Calculated properties

Task: estimate the r2SCAN meta-GGA result for Hf2Ga (#140).
Answer: volume 19.6 Å³ per atom
As measured, Hf2Ga (I4/mcm) has a volume of 19.74 Å³/atom (diffraction).

Task: estimate the DFT (PBE) result for HfIrSn (#189).
Answer: density 14.03 g/cm³, energy above competing phases 21 meV/atom, cohesive energy 6.31 eV/atom and states at Fermi level 0.19 per eV per atom

Q: What does r2SCAN meta-GGA give for Mo2TcB2 (#127)?
A: The shear modulus is 169 GPa and the Young's modulus is 433 GPa.

Q: What does the learned potential PET-MAD, at its own relaxed structure and not DFT's give for Cs2CaSn4 (#63)?
A: The volume in a learned potential, at its own relaxed structure is 47.71 Å³ per atom, the formation energy in a learned potential, at its own relaxed structures is -0.352 eV per atom and the energy above rivals in a learned potential, at its own relaxed structures is 137 meV per atom.